We ran hybrid DFT (HSE06) on NOCl in Pnma and found that its theoretical smallest direct gap is 3.18 eV. When PbTiBr6 in R-3 is calculated with r2SCAN+rVV10, the theoretical smallest direct gap is 1.52 eV. We ran r2SCANh on WSb2O6 in P-1 and found that its theoretical smallest direct gap is 2.49 eV, its theoretical band gap including spin-orbit coupling is 2.48 eV, its crystal density is 6.80 g/cm^3 and its E_compound − E_competing phases is -18 meV atom⁻¹. In experiments on WSb2O6 (tungstibite, P21212), the density is 6.9 g/cm³ (single crystal). In experiments on WSb2O6 (P-1), the band gap is 2.42 eV (nanostructure, UV-vis absorption edge of a suspension) and the band gap is 2.38 eV (nanostructure, UV-vis absorption edge of a suspension). We ran hybrid DFT (HSE06) on Rb2KScF6 in P21/c and found that its theoretical smallest direct gap is 8.76 eV, its crystal density is 3.27 g/cm^3 and its E_compound − E_competing phases is -11 meV atom⁻¹. We ran r2SCAN+U on CsCoO2 in Pna21 and found that its theoretical smallest direct gap is 1.75 eV. When BaPb(BO3)2 in R-3 is calculated with hybrid DFT (HSE06), the theoretical smallest direct gap is 4.17 eV. We ran hybrid DFT (HSE06) on Li2SnTeI2 in I4/mmm and found that its theoretical smallest direct gap is 0.52 eV. We ran hybrid DFT (HSE06) on NaBaYWO6 in F-43m and found that its theoretical smallest direct gap is 4.00 eV, its theoretical band gap including spin-orbit coupling is 3.96 eV, its crystal density is 6.19 g/cm^3 and its E_compound − E_competing phases is 43 meV atom⁻¹. When Cs2LiAgCl4 in I-42d is calculated with hybrid DFT (HSE06), the theoretical smallest direct gap is 5.05 eV. We ran hybrid DFT (HSE06) on Ba2ZnP2 in Ibam and found that its theoretical smallest direct gap is 1.43 eV, its crystal density is 4.67 g/cm^3 and its E_compound − E_competing phases is -56 meV atom⁻¹. When Mg2VN3 in Cmc21 is calculated with hybrid DFT (HSE06), the theoretical smallest direct gap is 3.43 eV. We ran hybrid DFT (HSE06) on AuI2Cl in Cm and found that its theoretical smallest direct gap is 1.97 eV. When Cs2AgTaS4 in Fddd is calculated with DFT (PBE), the theoretical smallest direct gap is 2.65 eV. When Li5ON in Imm2 is calculated with hybrid DFT (HSE06), the theoretical smallest direct gap is 2.07 eV. We ran hybrid DFT (HSE06) on Lu3TaO4N2 in P21 and found that its theoretical smallest direct gap is 4.34 eV and its crystal density is 10.51 g/cm^3. When AuAsO4 in C2/c is calculated with hybrid DFT (HSE06), the theoretical smallest direct gap is 3.79 eV. When CuMnP2S6 in C2 is calculated with r2SCAN+rVV10, the theoretical smallest direct gap is 0.32 eV. We ran r2SCAN+U on K2LiFeF6 in P4/mmm and found that its theoretical smallest direct gap is 2.95 eV. We ran hybrid DFT (HSE06) on BeGaAsTe in P-421m and found that its theoretical smallest direct gap is 1.97 eV. When Cs2WO2F4 in C2/m is calculated with r2SCANh, the theoretical smallest direct gap is 3.85 eV, the crystal density is 5.40 g/cm^3 and the E_compound − E_competing phases is 93 meV atom⁻¹. When half-Heusler LiInSn in F-43m is calculated with hybrid DFT (HSE06), the theoretical smallest direct gap is 0.11 eV. We ran DFT (r2SCAN) on Sr4Cr2Ru2O11 in I4mm and found that its theoretical smallest direct gap is 0.76 eV. When CsAuC2 in P4/mmm is calculated with hybrid DFT (HSE06), the theoretical smallest direct gap is 2.70 eV. When CsPaCl6 in P-31c is calculated with hybrid DFT (HSE06), the theoretical smallest direct gap is 4.26 eV. When AgScTe2 in P-421m is calculated with hybrid DFT (HSE06), the theoretical smallest direct gap is 1.06 eV. We ran hybrid DFT (HSE06) on KBrO4 in I41/a and found that its theoretical smallest direct gap is 5.68 eV. We ran hybrid DFT (HSE06) on LaTaO4 in I41/amd and found that its theoretical smallest direct gap is 6.14 eV. When K2PoTe2 in Cmce is calculated with hybrid DFT (HSE06), the theoretical smallest direct gap is 1.05 eV. We ran hybrid DFT (HSE06) on orthorhombic LaInO3 in Pnma and found that its theoretical smallest direct gap is 4.31 eV. When Rb3Y2Cl9 in P321 is calculated with r2SCAN+rVV10, the theoretical smallest direct gap is 5.08 eV. When Cu3CoO4 in Pmma is calculated with r2SCAN+U, the theoretical smallest direct gap is 1.12 eV. We ran r2SCAN+U+rVV10 on CrAsO3 in P-31c and found that its theoretical smallest direct gap is 3.07 eV.